{"compound": "cubic barium zirconium oxide", "system": "(001) in-plane biaxial strain of +3%", "method": "PBE", "lowest optical phonon at the zone centre (negative if imaginary) [cm⁻¹]": -83.49, "mean electronic relative permittivity": 4.891, "measured": "unstrained BaZrO3 (Pm-3m): electronic permittivity 4"}
{"compound": "C₅GeSi₅Sn", "space_group": "#156", "method": "GFN1-xTB (tight binding)", "volume [Å³/atom]": 13.0}
{"compound": "AlGa₃O₈Zn₂", "space_group": "#166", "system": "(0001) in-plane biaxial strain of +1.5%", "method": "PBEsol", "electron effective mass [m_e]": 0.25}
{"compound": "FeMnP₂", "space_group": "#31", "method": "AM05", "calculated band gap [eV]": 0.00}
{"compound": "LiMnS₂", "space_group": "#12", "method": "MACE-MPA-0 (machine-learned potential)", "remark": "not the ground state; doubtful", "formation energy [eV/atom]": -0.88}
{"compound": "cobalt metal (Co)", "space_group": "#225", "method": "PBEsol", "density of states at the Fermi level [states/eV per atom]": 1.185, "mean Fermi velocity [10⁵ m/s]": 3.748, "spin polarisation near the Fermi level [%]": -74.70, "shear modulus (Hill average) [GPa]": 116.9, "Young's modulus (Hill average) [GPa]": 302.2, "elastic constant C44 [GPa]": 167.1, "measured": "Young's modulus 199.7 GPa (β (fcc), 298 K), C44 92 GPa (298 K); Co (P63/mmc): shear modulus 79 GPa"}
{"compound": "corundum-type gallium sesquioxide", "system": "(0001) in-plane biaxial strain of +1.2%", "method": "PBEsol", "lowest optical phonon at the zone centre (negative if imaginary) [cm⁻¹]": 149.0, "mean electronic relative permittivity": 4.523, "long-wavelength refractive index (mean over directions)": 2.127, "birefringence (extraordinary less ordinary index)": -0.045, "measured": "Ga2O3 (R-3c): refractive index 2.01 (film, 269 nm, at 633 nm, spectroscopic ellipsometry); unstrained Ga2O3 (α, corundum, R-3c): electronic permittivity 3.69"}
{"compound": "CHfN₂Ti₂", "space_group": "#12", "method": "PET-MAD-S 1.6 (machine-learned potential)", "shear modulus (Hill average) [GPa]": 160.7, "Young's modulus (Hill average) [GPa]": 394.5, "highest zone-centre vibration of the computed cell [cm⁻¹]": 663.7, "energy relative to the Imm2 order [meV/atom]": -6.279}
{"compound": "NbZr2TiO8", "space_group": "I-4", "method": "PBEsol", "formation energy [eV/atom]": -3.18}
{"compound": "MoS₂SeTeW", "system": "2D sheet, uniaxial ε = +1.6% along the shortest lattice translation", "method": "HSE06@PBE", "remark": "doubtful", "electron affinity [eV]": 4.14}
{"compound": "ordered AlSe₀.₅S₀.₅", "system": "2D sheet, in-plane strain: +2%, biaxial", "method": "PBE", "ionization potential [eV]": 5.88}
{"compound": "calcite-type iron(II) carbonate", "system": "keeping the MnCO₃ lattice", "method": "PBE", "largest spin moment on one atom [μB]": 3.595, "measured": "unstrained FeCO3 (calcite type, R-3c): ordered moment 5 μB (for Fe, neutron diffraction)"}